Computed values

Calculations on vacancy-ordered double perovskite PdRb2Br6 with DFT (r2SCAN) yield a crystal density of 4.37 g/cm³, an E_compound − E_competing phases of -71 meV atom⁻¹ and a cohesive energy per atom of 2.66 eV per atom.
Calculations on NaInF4 (sodium indium fluoride) (space group I4_1/amd) with r²SCAN, harmonic yield a min ω_opt(Γ) (r2SCAN, < 0 if imaginary) of 12 cm⁻¹, a r2SCAN maximum zone-center phonon frequency without the nonanalytic correction of 481 cm⁻¹, an ω_min at cell-doubling q-points (r2SCAN, negative if imaginary) of 59 cm⁻¹, a softest unstable phonon frequency calculated with the r2SCAN functional (negative, or 0 if there is none) of 0 cm⁻¹, a highest frequency in the r²SCAN phonon dispersion of 481 cm⁻¹ and a first moment of the normalized r2SCAN phonon density of states of 261 cm⁻¹.
With r²SCAN+rVV10, we obtain for zinc-blende SiC a volume per atom of 10 Å³/atom. When it is measured, the volume is 10.35 Å³/atom (diffraction).
With r²SCAN+rVV10, we obtain for BiNi3O6 (bismuth nickel oxide) (space group C2/m) a volume per atom of 12 Å³/atom.
Calculations on intermetallic Hf2Ni9Be8 (space group R-3m) with DFT (r2SCAN) yield a magnetic moment of 0.0 Bohr magnetons per atom.
With DD-r²SCANH with spin-orbit coupling, we obtain for zavaritskite (BiOF) (space group P4/nmm) an excess of the smallest direct bandgap over the fundamental bandgap at the DD-r2SCANH level of 0.00 eV.
Calculations on FeMnI2F2 (space group I4_122) with r²SCAN+U yield a volume per atom of 23 Å³/atom.
With r²SCAN+U+rVV10, we obtain for MnO3H3 (space group Cc) a volume per atom of 7 Å³/atom.
With hybrid DFT (HSE06), we obtain for CsTl2F3 (cesium thallium fluoride) (space group I4/mmm) a calculated band gap Eg of 3.9 eV.
Calculations on CdI2-type NiO2 with DFT (r2SCAN) yield a crystal density of 4.90 g/cm³, an E_compound − E_competing phases of 12 meV atom⁻¹ and a cohesive energy per atom of 4.33 eV per atom.
With DFT (PBE), we obtain for Lu2VW2Si4 (space group P21/c) a magnetic moment of 0.0 Bohr magnetons per atom.
With r²SCAN+rVV10, we obtain for MnSeI (space group Pmmn) a volume per atom of 28 Å³/atom.
Calculations on Ca5S4Br2 (space group P-3m1) with hybrid DFT (HSE06) yield a calculated minimum direct band gap of 4.45 eV.
With DFT (PBE), we obtain for BaIn2O4 (space group Fd-3m) a magnetic moment of 0.0 Bohr magnetons per atom.
With r²SCAN+U, we obtain for murdochite-type MnNi6O8 a maximum local magnetic moment of 2.66 μ_B.
Calculations on PdK2Br2Cl2 (space group C2) with DFT (r2SCAN) yield a crystal density of 3.17 g/cm³, an E_compound − E_competing phases of 38 meV atom⁻¹ and a cohesive energy per atom of 3.03 eV per atom.
Calculations on FeF2 (iron fluoride) (space group C2/m) (transition: Curie) with r²SCAN+U fit to orders yield a paramagnetic Curie temperature θp by total-energy mapping of magnetic orders of -53 K, a spin-wave bandwidth (total-energy mapping method) of 11 meV and a spin wave stiffness coefficient from exchange constants fitted to spin configurations of 83 meV Å². Measurements on FeF2 (P42/mnm) find a highest magnon energy of 9.79 meV (by inelastic neutron scattering). Measurements on FeF2 (body-centred tetragonal, P42/mnm) find a Curie-Weiss temperature of -117 K.
Calculations on intermetallic Ce3In (space group Pm-3m) with DFT (r2SCAN) yield a maximum local magnetic moment of 1.34 μ_B, a spontaneous magnetization of 0.47 T, a magnitude of the spin polarization at the Fermi level of 70 % and an E(lowest non-FM order) − E(FM) of 38 meV per magnetic atom.
With r²SCAN+U, we obtain for gamma-MnO2H (space group P2_1/c) a crystal density of 4.28 g/cm³. Experimentally, it has a density of 4.2 g/cm³ (monoclinic).
With DFT (r2SCAN), we obtain for Eu4N3Cl (space group R-3m) an E_form of -1.5 eV per atom.
With DFT (r2SCAN), we obtain for Sc2MnFeSi2 (scandium manganese iron silicide) (space group Pmc2_1) a maximum local magnetic moment of 3.31 μ_B, a spontaneous magnetization of 0.00 T, a magnitude of the spin polarization at the Fermi level of 0.0 % and an E(lowest non-FM order) − E(FM) of -71.3 meV per magnetic atom.
With a study of an altermagnet's splitting in HSE06 (with r²SCAN+U's k-mesh correction), we obtain for FeRuO4 (space group I41md) (remark: from a coarse k-mesh) a mean altermagnetic spin-splitting energy calculated with the HSE06 hybrid functional of 0.119 eV.
Calculations on B2PN (space group I-42d) with r²SCANh yield a volume per atom of 9 Å³/atom.
With r²SCAN+rVV10, we obtain for Na2TeCl6 (space group R-3) a crystal density of 2.72 g/cm³, an E_compound − E_competing phases of 7 meV atom⁻¹ and a cohesive energy per atom of 2.80 eV per atom.
With DFT (r2SCAN), we obtain for Fe6InAlH2 (iron indium aluminum hydride) (space group Fm-3m) a volume per atom of 11 Å³/atom.
With hybrid DFT (HSE06), we obtain for Sr2InTaO6 (strontium indium tantalum oxide) (space group C2/m) a calculated minimum direct band gap of 5.77 eV, a crystal density of 7.03 g/cm³ and an E_compound − E_competing phases of -36 meV atom⁻¹. As measured, Sr2InTaO6 (P21/c) has a band gap of 3.84 eV (powder, diffuse reflectance).
Calculations on Sr2CoFeO6 (strontium cobalt iron oxide) (space group I4/mmm) with r²SCAN+U yield a maximum local magnetic moment of 3.29 μ_B, a spontaneous magnetization of 0.72 T and a magnitude of the spin polarization at the Fermi level of 65 %. As measured, SrFe0.5Co0.5O3 (alloy, Pm-3m) has a saturation moment per atom of 0.6 μB.
With an optimally tuned hybrid with spin-orbit coupling, we obtain for Cs2AgTaS4 (cesium silver tantalum sulfide) (space group C2) a calculated band gap Eg of 4.2 eV.
With DFT (PBE), we obtain for intermetallic SmAgSn (space group P6_3mc) a crystal density of 8.35 g/cm³, an E_compound − E_competing phases of -73 meV atom⁻¹ and a DOS(EF) of 0.16 per eV per atom.
With r²SCAN+U, we obtain for Sr3Ni2O6 (space group C2/m) (remark: the magnetic order is undecided) a magnetic moment of 0.2 Bohr magnetons per atom.
Calculations on Mo3Ni3Ge2P (space group P-62m) with DFT (r2SCAN) yield a volume per atom of 13 Å³/atom.
Calculations on Rb2CrCl4 (rubidium chromium chloride) (space group I4/mmm) with r²SCAN+U+rVV10 yield a crystal density of 3.07 g/cm³, an E_compound − E_competing phases of 12 meV atom⁻¹ and a DOS(EF) of 0.11 per eV per atom. As measured, Rb2CrCl4 (phase not stated) has a density of 2.91 g/cm³.